Computed values

According to PBEsol, strontium metaniobate (P-31m) (biaxial ε∥ = -0.8%, (0001) plane) has a theoretical lowest direct band-gap energy E_dir of 3.776 eV. In experiments on unstrained SrNb2O6 (P21/c), the band gap is 4.18 eV (powder, UV-vis diffuse reflectance absorption edge).